According to DFT (r2SCAN), hexagonal Hf₄InC₃ (P6₃/mmc) has a length of lattice vector a of 3.305 Å, a cell parameter along the c axis of 25.36 Å, a ρ of 11.97 g/cm³ and an average nearest-neighbour interatomic distance of 2.361 Å.
According to DFT (r2SCAN), tetragonal ScTiPd₆ (P4/mmm) has a length of lattice vector a of 3.938 Å, a cell parameter along the c axis of 7.878 Å, a ρ of 9.941 g/cm³, an average nearest-neighbour interatomic distance of 2.750 Å, a shortest bond length from Ti to its first coordination sphere of 2.739 Å and a distance from titanium to the furthest atom in its first coordination sphere of 2.785 Å.
At the DFT-PBEsol level, tetragonal RuPtCoAl₃ (P4mm) (+1.5% isotropic strain within the (001) plane) shows a length of lattice vector a of 3.032 Å, a cell parameter along the c axis of 8.587 Å, a ρ of 9.173 g/cm³, an average nearest-neighbour interatomic distance of 2.544 Å, a shortest bond length from Co to its first coordination sphere of 2.494 Å and a distance from cobalt to the furthest atom in its first coordination sphere of 3.032 Å.
At the r2SCAN+D3(BJ) level, tetragonal Na₂La₂AsCl₅ (I4/mmm) shows a length of lattice vector a of 5.912 Å, a cell parameter along the c axis of 17.94 Å, a ρ of 3.051 g/cm³ and an average nearest-neighbour interatomic distance of 2.833 Å.
According to rev-vdW-DF2, rhombohedral Hf₂VS₆ (R3̄) has a length of lattice vector a of 6.063 Å, a cell parameter along the c axis of 17.18 Å, a ρ of 5.466 g/cm³, an average nearest-neighbour interatomic distance of 2.436 Å, a shortest bond length from V to its first coordination sphere of 2.410 Å and a distance from vanadium to the furthest atom in its first coordination sphere of 2.410 Å.
At the DFT (r2SCAN) level, TaNbN2 (Pmm2) (Pmm2 order with 25% unlike pairs) shows a length of lattice vector a of 2.911 Å, a b of 9.033 Å, a cell parameter along the c axis of 10.44 Å, a ρ of 10.96 g/cm³ and an average nearest-neighbour interatomic distance of 2.082 Å.
According to r2SCAN+D3(BJ), triclinic C₁₄N₂H₆SeS (P1) has a length of lattice vector a of 3.836 Å, a b of 5.880 Å, a cell parameter along the c axis of 12.29 Å, a ρ of 1.908 g/cm³, an average nearest-neighbour interatomic distance of 1.254 Å and a shortest bond length from Se to its first coordination sphere of 1.865 Å.
According to hybrid DFT (HSE06), orthorhombic Ag₃AsS₄ (Pmn2₁) has a length of lattice vector a of 7.910 Å, a b of 6.990 Å, a cell parameter along the c axis of 6.656 Å, a ρ of 4.754 g/cm³, an average nearest-neighbour interatomic distance of 2.319 Å and a shortest bond length from Ag to its first coordination sphere of 2.540 Å. Measurements on it find a = 7.801, b = 6.973, c = 6.567 Å (diffraction, on the paper's own axes).
At the DFT (r2SCAN) level, orthorhombic Ru₄Cu₃Ag₂ (Imm2) shows a length of lattice vector a of 3.860 Å, a b of 8.086 Å, a cell parameter along the c axis of 7.914 Å, a ρ of 10.90 g/cm³, an average nearest-neighbour interatomic distance of 2.588 Å and a shortest bond length from Ag to its first coordination sphere of 2.570 Å.
According to DFT (r2SCAN), triclinic Pd₈Se₇S (P1) (P = 1.5 GPa) has a length of lattice vector a of 6.695 Å, a b of 6.739 Å, a cell parameter along the c axis of 6.893 Å, a ρ of 7.669 g/cm³, an average nearest-neighbour interatomic distance of 2.410 Å and a shortest bond length from Pd to its first coordination sphere of 2.334 Å.
According to DFT-PBEsol, monoclinic Ti₂Si₂O₇ (C2/m) has a length of lattice vector a of 6.314 Å, a b of 8.076 Å, a cell parameter along the c axis of 4.818 Å, a ρ of 3.641 g/cm³, an average nearest-neighbour interatomic distance of 1.700 Å and a conventional-cell β of 101.6 deg.
At the DFT (r2SCAN) level, CaSnAs2O8 (C2/m) shows a length of lattice vector a of 8.117 Å, a b of 5.556 Å, a cell parameter along the c axis of 7.241 Å, a ρ of 4.442 g/cm³, an average nearest-neighbour interatomic distance of 1.771 Å and a conventional-cell β of 91.54 deg.
According to hybrid DFT (HSE06), tetragonal MgZrF₆ (P4/mmm) has a length of lattice vector a of 4.069 Å, a cell parameter along the c axis of 8.129 Å, a ρ of 2.832 g/cm³, an average nearest-neighbour interatomic distance of 1.988 Å and a shortest bond length from Mg to its first coordination sphere of 2.034 Å.
According to DFT (r2SCAN), CoCuAl (I4mm) (at 8 GPa) has a length of lattice vector a of 2.801 Å, a cell parameter along the c axis of 8.482 Å, a ρ of 7.457 g/cm³, an average nearest-neighbour interatomic distance of 2.403 Å and a mean distance d_avg of the 14 nearest atoms from the Al site of 2.593 Å.
According to DFT (r2SCAN), tetragonal Sr₄In₃AuN₄ (I4mm) (-1.5% isotropic strain within the (001) plane) has a length of lattice vector a of 5.293 Å, a cell parameter along the c axis of 16.88 Å, a ρ of 6.656 g/cm³, an average nearest-neighbour interatomic distance of 2.258 Å, a shortest bond length from Au to its first coordination sphere of 2.115 Å and a distance from gold to the furthest atom in its first coordination sphere of 2.115 Å.
At the DFT (r2SCAN) level, SnGe4Se3Te2 (I4mm) (-2% biaxial strain in the (110) plane) shows a length of lattice vector a of 4.109 Å, a cell parameter along the c axis of 29.50 Å, a ρ of 6.011 g/cm³, an average nearest-neighbour interatomic distance of 2.666 Å, a shortest bond length from Ge to its first coordination sphere of 2.536 Å and a distance from germanium to the furthest atom in its first coordination sphere of 3.257 Å.
According to DFT (r2SCAN), Y2PdGe (P21/m) has a length of lattice vector a of 5.838 Å, a b of 4.310 Å, a cell parameter along the c axis of 7.788 Å, a ρ of 6.439 g/cm³, an average nearest-neighbour interatomic distance of 2.857 Å and a conventional-cell β of 110.1 deg.
According to hybrid DFT (HSE06), rhombohedral NaLi₃Au₄Br₈ (R3̄m) (+1.2% isotropic strain within the (0001) plane) has a length of lattice vector a of 8.532 Å, a cell parameter along the c axis of 22.81 Å, a ρ of 5.097 g/cm³, an average nearest-neighbour interatomic distance of 2.510 Å, a shortest bond length from Li to its first coordination sphere of 2.776 Å and a distance from lithium to the furthest atom in its first coordination sphere of 2.830 Å.
According to hybrid DFT (HSE06), orthorhombic Al₂InAs₃ (Cmc2₁) has a length of lattice vector a of 12.31 Å, a b of 7.108 Å, a cell parameter along the c axis of 6.741 Å, a ρ of 4.433 g/cm³, an average nearest-neighbour interatomic distance of 2.486 Å and a shortest bond length from In to its first coordination sphere of 2.638 Å.
At the DFT (r2SCAN) level, tetragonal V₂Co₄PtGeSi₄ (I4mm) (P = 7.5 GPa) shows a length of lattice vector a of 3.763 Å, a cell parameter along the c axis of 19.24 Å, a ρ of 8.746 g/cm³, an average nearest-neighbour interatomic distance of 2.391 Å, a shortest bond length from Pt to its first coordination sphere of 2.647 Å and a distance from platinum to the furthest atom in its first coordination sphere of 2.700 Å.
At the DFT (r2SCAN) level, TaMo (C2/m) shows a length of lattice vector a of 9.695 Å, a b of 4.538 Å, a cell parameter along the c axis of 5.525 Å, a ρ of 13.76 g/cm³, an average nearest-neighbour interatomic distance of 2.749 Å and a conventional-cell β of 124.4 deg.
At the HSE06+D3 level, triclinic C₇H₅NO₅ (P1̄) (-0.8% isotropic strain within the (100) plane) shows a length of lattice vector a of 5.132 Å, a b of 8.725 Å, a cell parameter along the c axis of 9.220 Å, a ρ of 1.719 g/cm³, an average nearest-neighbour interatomic distance of 1.151 Å and a shortest bond length from C to its first coordination sphere of 1.078 Å. Experiment gives C7H5NO5 (P-1) a = 5.125, b = 8.776, c = 9.267 Å (single crystal, 120 K, single-crystal diffraction, on the paper's own axes).
At the hybrid DFT (HSE06) level, tetragonal Ta₄Os₂NiPdSn₄ (I4̄) (+1.5% isotropic strain within the (001) plane) shows a length of lattice vector a of 6.231 Å, a cell parameter along the c axis of 12.11 Å, a ρ of 12.32 g/cm³, an average nearest-neighbour interatomic distance of 2.621 Å, a shortest bond length from Pd to its first coordination sphere of 2.678 Å and a distance from palladium to the furthest atom in its first coordination sphere of 2.722 Å.
According to DFT (r2SCAN), BaMoW2Se3 (P21/m) has a length of lattice vector a of 9.058 Å, a b of 4.490 Å, a cell parameter along the c axis of 9.058 Å, a ρ of 8.708 g/cm³, an average nearest-neighbour interatomic distance of 2.770 Å and a conventional-cell β of 119.8 deg.
At the DFT (r2SCAN) level, cubic BaFeO₃ (ε_[111] = -2.4%, uniaxial) shows a length of lattice vector a of 3.923 Å, a ρ of 6.636 g/cm³, an average nearest-neighbour interatomic distance of 2.119 Å, a shortest bond length from Fe to its first coordination sphere of 1.962 Å, a distance from iron to the furthest atom in its first coordination sphere of 1.962 Å and a mean transverse normal strain of 0.504 %. Experiment gives unstrained BaFeO3 (cubic perovskite, Pm-3m) a = 3.97 Å (powder). Experiment gives unstrained BaFeO3 (perovskite type) a density of 6.303 g/cm³ (X-ray cell volume).
At the DFT (r2SCAN) level, trigonal Ga₆P₃AsSb₂ (P3m1) shows a length of lattice vector a of 4.044 Å, a cell parameter along the c axis of 19.85 Å, a ρ of 4.900 g/cm³ and an average nearest-neighbour interatomic distance of 2.423 Å.
According to DFT-PBEsol, Cr2AuSe4 (Fd-3m) (spins parallel) has a length of lattice vector a of 10.48 Å, a ρ of 7.128 g/cm³ and an average nearest-neighbour interatomic distance of 2.492 Å.
At the DFT (r2SCAN) level, hexagonal MoWN₂ (P6̄m2) (P = 5 GPa) shows a length of lattice vector a of 2.847 Å, a cell parameter along the c axis of 17.20 Å, a ρ of 12.70 g/cm³, an average nearest-neighbour interatomic distance of 2.168 Å, a shortest bond length from Mo to its first coordination sphere of 2.171 Å and a distance from molybdenum to the furthest atom in its first coordination sphere of 2.216 Å.
At the rVV10 level, triclinic C₂₀H₁₇N₃O₃ (P1) (P = 1.5 GPa) shows a length of lattice vector a of 5.242 Å, a b of 8.795 Å, a cell parameter along the c axis of 9.137 Å, a ρ of 1.532 g/cm³, an average nearest-neighbour interatomic distance of 1.145 Å and a shortest bond length from H to its first coordination sphere of 1.061 Å. Experimentally, C20H17N3O3 (P1) has a = 5.707, b = 8.886, c = 9.503 Å (single crystal, 293 K, single-crystal X-ray diffraction, on the paper's own axes).
At the DFT (r2SCAN) level, tetragonal Ti₂CuAl₂ (I4mm) (+2% isotropic strain within the (001) plane) shows a length of lattice vector a of 2.904 Å, a cell parameter along the c axis of 18.10 Å, a ρ of 4.639 g/cm³, an average nearest-neighbour interatomic distance of 2.679 Å, a shortest bond length from Al to its first coordination sphere of 2.527 Å and a distance from aluminum to the furthest atom in its first coordination sphere of 2.904 Å.
At the DFT-PBEsol level, orthorhombic Fe₂CoPd (Cmmm) (+1% isotropic strain within the (001) plane) shows a length of lattice vector a of 5.632 Å, a b of 12.92 Å, a cell parameter along the c axis of 2.691 Å, a ρ of 9.397 g/cm³, an average nearest-neighbour interatomic distance of 2.439 Å and a shortest bond length from Pd to its first coordination sphere of 2.610 Å.
According to DFT-PBEsol, cubic Cs₂NpBr₆ (Fm3̄m) has a length of lattice vector a of 10.96 Å, a ρ of 4.957 g/cm³ and an average nearest-neighbour interatomic distance of 2.987 Å. Experiment gives it a = 11.082 Å (diffraction).